Computed values

When Sb incorporated on the S sublattice (site 3 of 5) in Sn3S5Se (space group P3m1, trigonal) (5% Sb-doped) is calculated with PBE+D3(BJ), the lattice parameter a is 3.705 Å, the cell parameter along the c axis is 17.65 Å, the average distance from the dopant site to its 3 nearest neighbors is 2.978 Å and the relative change in mean atomic volume is 1.310 %.
We ran PBEsol on the (11-20) surface of Al3As2Sb (space group P3m1) (4.1 Å film) and found that its ⟨dNN⟩ is 2.444 Å, its slab thickness d between the centres of the outermost atoms is 2.978 Å and its minimum interatomic distance is 2.402 Å.
When a neutral N vacancy defect (site 1 of 2) in Li16Nb2N8O (space group R-3, rhombohedral) (calculated in a cell of 27 atoms) is calculated with LAK (remark: doubtful), the net spin magnetisation per cell is 1 μ_B.
When a CsTlClI(110) slab (space group P4mm, tetragonal) (10.3 Å slab) is calculated with r2SCAN, the surface energy γ is 0.09 J m⁻².
When Zn incorporated on the B sublattice in AlBN2 (space group Pmc21, orthorhombic) (1-in-16 replacement) is calculated with SevenNet-l3i5 (machine-learned potential), the substitutional energy is 2.20 eV.
When Cu3Ag (space group P4/mmm, tetragonal) (-2% biaxial strain in the (001) plane) is calculated with r²SCAN+D3(BJ), the mean density of states in a window of roughly ±0.4 eV centred on EF is 0.270 states/eV per atom.
We ran PBE on a δ-WN(11-20) slab (14.4 Å slab) and found that its mean density of states in a window of roughly ±0.2 eV centred on EF is 0.526 states/eV per atom.
When a neutral Ge vacancy defect (site 2 of 6) in Ge3Si2C (space group Cm, monoclinic) (calculated in a cell of 36 atoms) is calculated with PBEsol, the largest host-atom relaxation distance is 0.510 Å.
We ran r2SCAN on the neutral He interstitial in Nb3S4 (space group P63/m, hexagonal) (calculated in a cell of 28 atoms) and found that its largest host-atom relaxation distance is 0.004 Å.
When Mg3ZnO4 (space group P3m1) is calculated with PBE, the lattice parameter a is 3.277 Å, the cell parameter along the c axis is 10.53 Å, the calculated density is 3.429 g/cm³, the ⟨dNN⟩ is 1.992 Å and the minimum interatomic distance is 1.983 Å.
We ran PBEsol on the (010) surface of PdNiSi2 (space group Pmn21) (16.1 Å film) and found that its surface energy γ is 1.94 J m⁻².
We ran AM05 on TlTiPSe5 (space group C2/m, monoclinic) and found that its average volume per atom is 28.8 Å3/atom.
We ran HSE06 on a MgZnO2(110) slab (space group P4/mmm, tetragonal) (12.7 Å slab) and found that its electron affinity is 2.54 eV.
When Al2InGaP3As (space group Cm) is calculated with PBE+rVV10L, the calculated Eg is 1.25 eV.
When MgZn4S4Se (space group Cm, monoclinic) is calculated with HSE06@PBE, the calculated largest gap near EF is 2.768 eV and the calculated energy separation between the highest filled and lowest empty states is 2.768 eV.
We ran rev-vdW-DF2 on a CrB(001) slab (space group Cmcm, orthorhombic) (8.7 Å slab) (remark: doubtful: it includes the strain energy of another functional's geometry) and found that its surface energy γ is 4.28 J m⁻².
We ran PBE+D3(BJ) on Ba6GaBiO2 (space group P4/mmm, tetragonal) and found that its mean density of states in a window of roughly ±0.4 eV centred on EF is 0.471 states/eV per atom.
When Ta2W2TiC5 (space group I4/mmm, tetragonal) is calculated with PET-MAD-S 1.6 (machine-learned potential), the lowest q = 0 optical phonon frequency ν_opt (minus sign if imaginary) is 68.80 cm⁻¹.
When the (11-20) surface of Zn2SeS (space group P3m1) (5.8 Å film) is calculated with r2SCAN, the calculated smallest direct gap is 3.012 eV.
We ran PBEsol on In6As5Sb (space group Cm, monoclinic) and found that its bulk modulus is 54 GPa.
We ran PBE+D3(BJ) on a sheet of InGaS2 (space group R3m) (1 layer) (remark: doubtful) and found that its electron affinity is 4.54 eV.
We ran PET-OMat-S (machine-learned potential) on InGa3N4 (space group P-43m) and found that its Γ-point frequency of the computational cell's topmost phonon branch is 628.2 cm⁻¹ and its excess enthalpy over a mechanical mixture of F-43m InN and F-43m GaN is 42.00 meV atom⁻¹.
When SrCdPI (space group Pmm2, orthorhombic) is calculated with PBEsol, the calculated largest gap near EF is 0.978 eV and the calculated energy separation between the highest filled and lowest empty states is 0.978 eV.
When the (100) facet of cassiterite (SnO2) (12.1 Å slab) is calculated with HSE06@PBE, the calculated smallest direct gap is 2.798 eV. In experiments on bulk SnO2 (P42/mnm), the band gap is 3.6 eV (300 K, optical).
When a neutral H interstitial in TiNbAlC (space group P-3m1) (32-atom cell) is calculated with LDA, the mean density of states in a window of roughly ±0.4 eV centred on EF is 0.318 states/eV per atom.
When the (110) surface of AlN (space group F-43m) (10.8 Å film) is calculated with HSE06@PBE, the electron affinity is 2.59 eV. Experiment gives AlN (phase not stated) an electron affinity of 1.9 eV (clean surface, approximate).
When a neutral P vacancy defect in In3NPAs (space group P3m1, trigonal) (calculated in a cell of 24 atoms) is calculated with r2SCAN, the mean density of states in a window of roughly ±0.4 eV centred on EF is 0.180 states/eV per atom.
We ran LDA on a sheet of Sn3S2Se4 (space group C2/m) (1 layer) and found that its calculated smallest direct gap is 1.275 eV.
We ran PBEsol on an YAl2Si2(11-20) slab (space group P-3m1, trigonal) (10.4 Å slab) and found that its surface energy γ is 1.20 J m⁻².
We ran PBEsol on a β-NiMn(110) slab (10.1 Å slab) and found that its mean density of states in a window of roughly ±0.2 eV centred on EF is 0.611 states/eV per atom, its spin polarization near EF is -28.42 % and its maximum local spin moment is 3.526 μ_B.
We ran r2SCAN on Ti6CN5 (space group P-1) and found that its lattice parameter a is 3.003 Å, its unit-cell parameter b is 5.205 Å and its cell parameter along the c axis is 7.944 Å.
When PtNi3Al4 (space group P4/mmm) is calculated with WC, the mean density of states in a window of roughly ±0.2 eV centred on EF is 0.409 states/eV per atom.